| Crystal | Symmetry | System | Method | Average volume per atom [Å3/atom] | lab value |
|---|---|---|---|---|---|
| half-Heusler PtSbY | - | - | DFT-PBEsol | 23.1 | volume = 23.05 Å³/atom (diffraction) |
| ordered Sn₀.₇₅Ge₀.₂₅O₂ | I4̄2m, #121 | under biaxial strain of +1.2% in the (001) plane | DFT-PBEsol | 11.0 | - |
| Ba₂InO₆Ta | P4/mmm, #123 | - | DFT-PBEsol | 14.2 | - |
| Sc3In2Ga3 | P-6m2 | +1% uniaxial strain along [0001] | CHGNet 0.3.0 (machine-learned potential) | 21.2 | - |
| Ga₂S₂Te | I4/mmm, #139 | - | DFT-r2SCAN | 19.8 | - |
| Pb₃Si₂Sn₃ | Pmm2, #25 | under 0.5 GPa pressure | DFT-r2SCAN | 33.0 | - |
| alpha-N₄Si₃ | - | under biaxial strain of +1.6% in the (112̄0) plane | PET-MAD-S 1.6+D3(BJ) (machine-learned potential) | 10.6 | unstrained N4Si3 (P31c): volume = 10.49 Å³/atom (diffraction) |
| CoPdSi | P6̄2m, #189 | - | DFT (LDA) | 11.9 | - |
| CoFe₂MnNi₈ | Pmmm, #47 | - | DFT (LDA) | 10.3 | - |
| rutile O₂Ti | P4₂/mnm, #136 | ε_[001] = -0.75%, uniaxial | Buckingham (force field) | 10.1 | unstrained O2Ti (P42/mnm): volume = 10.41 Å³/atom (diffraction) |
| Ba₂I₂O | Ibam, #72 | - | PET-MAD-S 1.6 (machine-learned potential) | 36.3 | - |
| S₂SeZn₃ | P3m1, #156 | under biaxial strain of +1% in the (0001) plane | Stillinger-Weber (force field) | 21.0 | - |
| ordered Al₀.₇₅Ga₀.₂₅N | Pm3̄m, #221 | under 6 GPa pressure | PET-OMat-S (machine-learned potential) | 8.6 | - |
| Ga5P2As3 | Imm2 | - | WC | 22.1 | - |
| AlB₂Ti₃ | P6₃/mmc, #194 | - | optB88-vdW | 13.9 | - |
| CNNbTa | P4/mmm, #123 | under biaxial strain of +2.4% in the (001) plane | MACE-MPA-0 (machine-learned potential) | 11.4 | - |
| BiSbSe₃ | Cm, #8 | - | DFT (LDA) | 26.2 | - |
| Al₂AsGaP₂ | Imm2, #44 | - | PET-OMat-S (machine-learned potential) | 21.7 | - |
| Ga2AlPAs2 | P3m1 | - | r2SCAN+D3(BJ) | 21.7 | - |
| Se | Pbam, #55 | under 1 GPa pressure | DFT-r2SCAN | 25.1 | Se (P21/c) at ambient pressure: volume = 30.28 Å³/atom (diffraction) |
| ordered Al₀.₂Sc₀.₈N | I4/m, #87 | - | DFT-r2SCAN | 10.9 | - |
| RuNiAl2 | P4/mmm | - | PET-OMat-S (machine-learned potential) | 12.9 | - |
| MoS₈Sn₂Ta | Pmm2, #25 | under biaxial strain of +0.5% in the (010) plane | r2SCAN+D3(BJ) | 21.3 | - |
| rock-salt SrSe | Fm-3m | - | SevenNet-l3i5+D3(BJ) (machine-learned potential) | 30.1 | volume = 30.23 Å³/atom (diffraction) |